{"formula": "orthorhombic V6AlGa", "sg": "Amm2", "case": "constrained to the Ta6AlGa lattice", "xc": "LDA", "electronic density of states near the Fermi level (within about 0.2 eV) [states/eV per atom]": 1.201}
{"formula": "Na2LiSbS4", "sg": "I-4", "case": "I-4 order with 33% unlike pairs", "xc": "MACE-MPA-0 (machine-learned potential)", "remark": "doubtful: it relaxed to a cell whose proportions differ from the given one's by over 8%", "volume [Å^3/atom]": 25.0}
{"formula": "SrTiO3", "sg": "R3c", "xc": "MACE-MPA-0 (machine-learned potential)", "volume [Å^3/atom]": 12.4, "experiment": "SrTiO3 (Pm-3m): volume = 11.91 Å³/atom (diffraction)"}
{"formula": "rhombohedral CsOsF6", "sg": "R-3m", "case": "+1% axial strain along [1-100] at fixed cross-section", "xc": "OFR2", "remark": "doubtful", "directionally averaged hole effective mass (harmonic mean) [m_e]": 9.243}